Simulation summary

[mBJ] In2AsAlN4 in I-42m, tetragonal: computed E_gap = 0.27 eV
[HSE06@PBE] Al4P3As in Pm, monoclinic, -0.75% isotropic strain within the (100) plane: computed E_gap = 2.07 eV
[HSE06] SnGeO4 in P-3m1, trigonal, +2% isotropic strain within the (0001) plane: computed E_gap = 2.47 eV
[r2SCAN] Ti3MoAl8 in Imm2, orthorhombic, -1.5% isotropic strain within the (001) plane: computed E_gap = 0.00 eV
[GW (G₀W₀@PBE)] Ga2Al2PAs3 in P-4m2, tetragonal, +0.5% isotropic strain within the (001) plane: computed E_gap = 1.75 eV
[GW (G₀W₀@PBE)] Ru4GeSi3 in R3, rhombohedral (remark: doubtful: the step to a band edge, which was taken from another method's bands, may not hold here): computed E_gap = 0.30 eV
[rev-vdW-DF2] Mo6CaS8 in R-3, rhombohedral: computed E_gap = 0.00 eV [observed: band gap 0 eV (Chevrel phase, a metal, no gap)]
[GW (G₀W₀@PBEsol)] alpha-sodium metaaluminate, +2.4% isotropic strain within the (0001) plane: computed E_gap = 6.82 eV
[LAK] CuPt-ordered InGaAs2 in R3m, rhombohedral: computed E_gap = 0.25 eV [observed: Ga0.5In0.5As (alloy, F-43m): band gap 0.72 eV (polycrystal, 300 K, direct, n = 5e16 to 2.5e18 cm-3, photoconductivity)]
[HSE06] GeSi2O6 in C222, orthorhombic, lattice fixed to that of SnSi2O6: computed E_gap = 5.37 eV
[vdW-DF-cx] TiMo3S4Se4 in Pm, monoclinic: computed E_gap = 0.00 eV
[LDA] 2H-tungsten telluride: computed E_gap = 0.74 eV [observed: WTe2 (1T' monolayer, Pmn21): band gap 0.06 eV (monolayer, film, ARPES)]
[BLYP] GeSb2Se4 in I-4m2, tetragonal: computed E_gap = 0.00 eV
[HSE06@PBE] cubic double perovskite strontium magnesium tungstate, +2.4% isotropic strain within the (001) plane: computed E_gap = 4.52 eV [observed: unstrained Sr2MgWO6 (I4/m): optical gap 3.6 eV (at room temperature, from the onset of optical absorption)]
[PBE+D3(BJ)] Cd3Ga2SnO8 in Cm, monoclinic, +2.4% biaxial (001) strain at constant perpendicular cell length: computed E_gap = 0.46 eV
[HSEsol] NbTaN2 in P-6m2, hexagonal, P-6m2 atomic arrangement with 25% mixed pairs: computed E_gap = 0.00 eV